Simulation summary

| Formula | Space group | Theory | Remark | Result | expt. |
|---|---|---|---|---|---|
| Cd2SnGeP4 | I-4 | HSE | - | calculated smallest direct band-gap energy E$_{g}$,dir 1.40 eV | - |
| monoclinic BaBrK$_{2}$Se$_{3}$Y | P2$_{1}$/m, No. 11 | HSE | - | calculated smallest direct band-gap energy E$_{g}$,dir 2.83 eV | - |
| tetragonal Ga$_{2}$GeTe | I$\bar{4}$2d, No. 122 | HSE | - | calculated smallest direct band-gap energy E$_{g}$,dir 1.13 eV | - |
| orthorhombic zirconium germanate | Cmmm, No. 65 | HSE | - | calculated smallest direct band-gap energy E$_{g}$,dir 3.13 eV; calculated E$_{g}$^SOC 3.13 eV; density 5.71 g/cm^3; energy above the convex hull of competing phases 136 meV/atom | - |
| perovskite lanthanum scandate | - | HSE | - | calculated smallest direct band-gap energy E$_{g}$,dir 5.87 eV; calculated E$_{g}$^SOC 5.85 eV; density 5.81 g/cm^3; energy above the convex hull of competing phases -43 meV/atom | band gap = 6.0 eV (onset of optical conductivity), density = 5.786 g/cm³ (perovskite, from unit-cell volume) |
| ilmenite cadmium titanate | - | r²SCANh | - | calculated smallest direct band-gap energy E$_{g}$,dir 4.52 eV; calculated E$_{g}$^SOC 4.41 eV; density 5.90 g/cm^3; energy above the convex hull of competing phases -27 meV/atom | density = 5.8 g/cm³ (ilmenite); CdTiO3 (R-3): band gap = 3.98 eV (film, 125.07 nm, UV-Vis transmission) |
| orthorhombic Be$_{3}$Te$_{4}$Zn | I2$_{1}$2$_{1}$2$_{1}$, No. 24 | r²SCAN | - | calculated smallest direct band-gap energy E$_{g}$,dir 2.35 eV | - |
| monoclinic copper metavanadate | P2$_{1}$/c, No. 14 | r²SCANh | - | calculated smallest direct band-gap energy E$_{g}$,dir 2.16 eV; density 4.87 g/cm^3; energy above the convex hull of competing phases 37 meV/atom | - |
| tetragonal ammonium hexafluorosilicate | I4/m, No. 87 | HSE | - | calculated smallest direct band-gap energy E$_{g}$,dir 9.16 eV | - |
| orthorhombic Mg$_{2}$N$_{3}$Sb | Imm2, No. 44 | HSE | - | calculated smallest direct band-gap energy E$_{g}$,dir 2.16 eV; calculated E$_{g}$^SOC 2.04 eV | - |
| orthorhombic H$_{5}$OsTm | Cmcm, No. 63 | HSE | 4f levels left out | calculated smallest direct band-gap energy E$_{g}$,dir 2.65 eV | - |
| triclinic gallium vanadate | P$\bar{1}$, No. 2 | HSE | - | calculated smallest direct band-gap energy E$_{g}$,dir 3.52 eV | - |
| MgGa2SiP4 | I-42m | HSE | - | calculated smallest direct band-gap energy E$_{g}$,dir 2.20 eV; calculated E$_{g}$^SOC 2.19 eV | - |
| AgAu3Si4P4 | P63mc | r²SCAN | - | calculated smallest direct band-gap energy E$_{g}$,dir 1.13 eV | - |
| tetragonal AgIn$_{2}$LiTe$_{4}$ | I$\bar{4}$, No. 82 | HSE | - | calculated smallest direct band-gap energy E$_{g}$,dir 1.63 eV | - |
| rhombohedral AsBO$_{3}$ | R3, No. 146 | HSE | - | calculated smallest direct band-gap energy E$_{g}$,dir 6.16 eV; calculated E$_{g}$^SOC 5.43 eV | - |
| tetragonal Ga$_{4}$Se$_{4}$Si | I$\bar{4}$, No. 82 | HSE | - | calculated smallest direct band-gap energy E$_{g}$,dir 2.31 eV; calculated E$_{g}$^SOC 2.20 eV; density 4.68 g/cm^3; energy above the convex hull of competing phases 45 meV/atom | - |
| triclinic Be$_{2}$Ga$_{4}$O$_{14}$SiSn$_{2}$ | P1, No. 1 | HSE | - | calculated smallest direct band-gap energy E$_{g}$,dir 4.51 eV; density 5.91 g/cm^3; energy above the convex hull of competing phases 64 meV/atom | - |
| trigonal C$_{4}$Ca$_{2}$Mg$_{3}$W | P$\bar{3}$m1, No. 164 | r²SCANh | - | calculated smallest direct band-gap energy E$_{g}$,dir 1.29 eV; density 4.32 g/cm^3 | - |
| tetragonal beryllium tungstate | I4$_{1}$/amd, No. 141 | HSE | - | calculated smallest direct band-gap energy E$_{g}$,dir 3.79 eV; calculated E$_{g}$^SOC 3.59 eV | - |
| hexagonal Al$_{4}$Ga$_{2}$O$_{9}$ | P6$_{3}$cm, No. 185 | HSE | - | calculated smallest direct band-gap energy E$_{g}$,dir 4.62 eV; calculated E$_{g}$^SOC 4.62 eV | - |
| monoclinic lanthanum tantalate | C2/c, No. 15 | HSE | - | calculated smallest direct band-gap energy E$_{g}$,dir 5.87 eV; calculated E$_{g}$^SOC 5.69 eV | - |
| trigonal Cl$_{2}$Cs$_{3}$F$_{6}$Li$_{2}$Sc | P$\bar{3}$m1, No. 164 | HSE | - | calculated smallest direct band-gap energy E$_{g}$,dir 6.57 eV | - |
| triclinic BrF$_{4}$LiMoO | P1, No. 1 | HSE | - | calculated smallest direct band-gap energy E$_{g}$,dir 1.70 eV | - |